Computed values

Ga2Al2PSb3 (Fmm2, No. 42) by DFT (LDA) → hole mass (harmonic mean over directions) 0.152 m_e
Ga4AlBN6 (R3, No. 146), at 2 GPa by HSE06+BSE → refractive index at 589 nm with excitons 2.386
BaSnSb2O8 (P-3m1) by SevenNet-0 (machine-learned potential) → volume 19 Å³ per atom
CrN (P-6m2) by DFT-PBEsol → elastic constant C13 172.6 GPa, elastic constant C33 1013 GPa, elastic constant C44 195.0 GPa, Poisson's ratio (Hill average) 0.232, longitudinal speed of sound in a polycrystal 10.22 km/s, transverse speed of sound in a polycrystal 6.033 km/s [observed: CrN (Fm-3m): Poisson's ratio = 0.22 (film)]
CuBS2 (I-42d, No. 122), -0.5% uniaxial strain along [110] by DFT-PBEsol → calculated band gap 1.6 eV [observed: CuBS2 (I-42d): optical gap = 3.61 eV (at an unstated temperature, by diffuse reflectance, on a powder)]
YIr2B2 (Fddd, No. 70) by HSE12s → volume 14 Å³ per atom [observed: volume = 14.40 Å³/atom (diffraction)]
SnTiGe2Te2 (P4mm) by TM → density of states within about 0.2 eV of the Fermi level 0.419 states/eV per atom
Ga2AlB2Sb5 (R3m, No. 160) by MACE-MPA-0 (machine-learned potential) (remark: without LO-TO splitting) → highest zone-center phonon frequency 505 cm⁻¹
ordered AlAs0.2Sb0.8 (Imm2, No. 44) by DFT-PBEsol (remark: without LO-TO splitting) → highest zone-center phonon frequency 337 cm⁻¹
In3BP4 (P-4m2) by DFT-PBEsol → formation energy 0.0 eV per atom
Zr3W2 (I4/mmm, No. 139) by DFT-r2SCAN → formation energy 0.2 eV per atom
Li2MgCdP2 (P-4m2, No. 115) by DFT (LDA) (remark: doubtful: it includes the strain energy of another functional's geometry) → formation energy -0.6 eV per atom
ScAuPtZn (F-43m, No. 216) by DFT-HSE06 → density of states within about 0.2 eV of the Fermi level 0.361 states/eV per atom, mean Fermi velocity 9.495 10⁵ m/s, shear modulus (Hill average) 27.32 GPa, Young's modulus (Hill average) 76.72 GPa, elastic constant C11 148.8 GPa, elastic constant C12 126.2 GPa
Tl3In2Cl2Br3 (Cm, No. 8), -1.2% biaxial strain in the (001) plane by CHGNet 0.3.0 (machine-learned potential) → volume 36 Å³ per atom
carbon monoxide (P2_13, No. 198) by vdW-DF-C09 (remark: without LO-TO splitting) → highest zone-center phonon frequency 2064 cm⁻¹ [observed: highest zone-centre phonon = 2139 cm⁻¹ (Raman scattering)]
CdMg2ZnSeTe3 (Amm2) by vdW-DF3-opt1 (remark: doubtful: it includes the strain energy of another functional's geometry) → formation energy -0.7 eV per atom